Computed values

1. HfSSe [R3m, #160], +1.2% uniaxial strain along [1-100]: r2SCAN+D3(BJ) ⟨ε⊥⟩ -0.278 %
2. Bi5SbS9, 2D sheet, +3% biaxial strain in its plane: PBE E_vac − E_VBM 6.3 eV
3. VSnS4 [P3m1, #156]: PET-OMat-S+D3(BJ) (machine-learned potential) elastic constant C44 7.21 GPa
4. ordered In0.5Ga0.5Sb0.5As0.5 [Cm, #8]: PBEsol atomic volume 28 Å3/atom
5. Ga3ScO6 [R-3, #148]: GFN1-xTB (tight binding) bulk modulus 128 GPa
6. VNBr [P-3m1, #164], on the lattice of TaNBr: PBE net magnetization 0.2 μ_B/atom
7. CsI (caesium iodide) [Fm-3m, #225], -3% biaxial strain in the (001) plane: PBE+D3(BJ) atomic volume 54 Å3/atom; vs experiment: unstrained CsI (Pm-3m): volume = 47.62 Å³/atom (diffraction)
8. NiCuAl2 [P4/mmm, #123]: revPBE θD from the mean sound velocity 463.4 K
9. Li16Ta2As8O [R-3]: WC hole effective mass (harmonic mean over directions) 0.918 mₑ
10. PbGe [R-3m, #166]: r2SCAN theoretical band-gap energy 0.0 eV
11. ordered Hg0.5Zn0.5Te [R3m, #160], +3.6% biaxial strain in the (11-20) plane, other dimensions held: mBJ theoretical direct band gap 0.475 eV
12. In2Al4N3As3 [Cm, #8]: r2SCAN mass per unit volume 4.790 g cm⁻³, mean distance to the closest neighbouring atom 2.072 Å, cell length a 12.07 Å, length of lattice vector b 3.703 Å, c 10.42 Å, β (conventional cell) 115.9 °
13. CaHf2O5 [Cmcm, #63]: LDA CBM effective mass 2.03 mₑ
14. BaAl2HfO6 [P4/mmm, #123]: LDA hole effective mass (harmonic mean over directions) 2.103 mₑ
15. FeCoB2 [P21/m, #11], -1.6% biaxial strain in the (001) plane: PBE N(E) within ~0.2 eV of EF 0.645 states/eV per atom, spin polarization near the Fermi level -64.23 %, largest local magnetic moment (spin contribution) 1.106 Bohr magnetons, total energy per atom referenced to zero strain 5.665 meV/atom, average of the two in-plane principal stresses (tension taken as positive) -7.366 GPa
16. B4NPSb2 [R3m, #160], at 1 GPa: MACE-MPA-0 (machine-learned potential) atomic volume 14 Å3/atom